| formula | symmetry | case | functional | remark | result | measured |
|---|---|---|---|---|---|---|
| hexagonal BaTiO3 | P63/mmc | - | HSEsol | - | calculated direct gap E_g,dir 3.283 eV | BaTiO3 (tetragonal, P4mm): smallest direct gap 3.05 eV (single crystal, 298 K, from k^2 extrapolation, optical absorption edge) |
| Mn₂AlP₃ | P-6m2, hexagonal | at 9 GPa | LDA | - | N(E) within ~0.2 eV of E_F 0.736 states/eV per atom | - |
| FeCr₂Se₄ | C2/m, monoclinic | +3% biaxial strain in the (010) plane | LDA | - | distance from selenium to the furthest atom in its first coordination sphere 2.620 Å; (010) out-of-plane strain -2.822 % | - |
| Sc2GaIn3N6 | Cm | - | PET-MAD-S 1.6+D3(BJ) (machine-learned potential) | - | Hill shear modulus 111.1 GPa; polycrystalline Young's modulus (Hill) 282.2 GPa | - |
| TiW | Pm-3m, cubic | +1.2% uniaxial strain along [111] | GGA-PBEsol | - | N(E) within ~0.2 eV of E_F 1.619 states/eV per atom; ⟨v_F⟩ 4.581 10⁵ m/s; energy difference ΔE with respect to the unstrained lattice 1.161 meV/atom; uniaxial stress (tension positive) 2.006 GPa | - |
| Cs2PbGeI6 | Fm-3m | - | PET-OMat-S (machine-learned potential) | - | cell volume per atom 47.6 Å³ per atom | - |
| Li₃LaPAs | P3m1, trigonal | - | SevenNet-0 (machine-learned potential) | - | Hill shear modulus 32.11 GPa; polycrystalline Young's modulus (Hill) 81.36 GPa; elastic constant C11 109.0 GPa; elastic constant C12 35.47 GPa; elastic constant C13 31.60 GPa; elastic constant C33 108.1 GPa | - |
| NaIO2F2 | Cmcm | - | LAK | doubtful | m_h* (harmonic average over directions) 1.857 m0 | - |
| KLuAlTaO₆ | P4mm, tetragonal | - | GGA-PBE | doubtful | m_h* (harmonic average over directions) 1.832 m0 | - |
| MnFeP₂Se₆ | - | 2D sheet | GGA-PBE | - | ⟨d_NN⟩ 2.309 Å; vertical distance between the top and bottom atoms 3.168 Å; cell parameter a 6.222 Å; average Se-site bond length (3 nearest neighbors) 2.463 Å | - |
| ZrNbGe₂ | Immm, orthorhombic | - | MACE-MPA-0 (machine-learned potential) | - | heat of formation -0.43 eV per atom | - |
| Ag₂TaNbO₆ | C2, monoclinic | - | GGA-PBEsol | - | m_h* (harmonic average over directions) 1.509 m0 | - |
| NiAs-type MoN | P63/mmc | - | GGA-PBEsol | - | N(E) within ~0.2 eV of E_F 0.476 states/eV per atom; ⟨v_F⟩ 6.852 10⁵ m/s | - |
| GeSiO₄ | R-3m, rhombohedral | - | HSE06@PBE | - | calculated direct gap E_g,dir 5.911 eV | - |
| wurtzite AlN | P63mc | - | LDA | - | bulk elastic modulus 211 GPa | bulk modulus 202 GPa (wurtzite) |
| HgZn₃S₄ | P3m1, trigonal | +1.5% biaxial strain in the (0001) plane, other dimensions held | r²SCAN | - | m_h* (harmonic average over directions) 0.456 m0 | - |
| rhombohedral bismuth triselenide | - | - | PBE+D3(BJ) | - | bulk elastic modulus 39 GPa | bulk modulus 32.9 GPa (powder, equation-of-state fit) |
| Co₂Pt₃PdNi₂ | Pmm2, orthorhombic | -3% biaxial strain in the (100) plane | LDA | - | net magnetization 0.80 μB per atom | - |
| HfGeZrTiO₈ | I-4, tetragonal | +2.4% biaxial strain in the (001) plane | PET-MAD-S 1.6+D3(BJ) (machine-learned potential) | - | energy difference ΔE with respect to the unstrained lattice 17.99 meV/atom; avg. in-plane stress (+ = tension) 11.11 GPa | - |
| D03 triiron silicide | - | - | GGA-PBEsol | - | net magnetization 1.21 μB per atom | saturation moment per atom 1.15 μB (D0_3, polycrystal, 300 K, MPMS magnetometry) |
| TiPt₃Si₄ | Pm, monoclinic | - | PET-OMAD-S (machine-learned potential) | - | cell volume per atom 15.0 Å³ per atom | - |
| L12 Pd₃Au | - | -1% biaxial strain in the (110) plane | EAM (force field) | without LO-TO splitting | highest phonon wavenumber at q = 0 (without LO–TO splitting) 196 cm-1 | - |
| As3Sb | Pm | - | LDA | - | bulk elastic modulus 56 GPa | - |
| RuCo2NiSi8 | Cm | at 12 GPa | PET-OMAD-S (machine-learned potential) | - | cell volume per atom 12.4 Å³ per atom | - |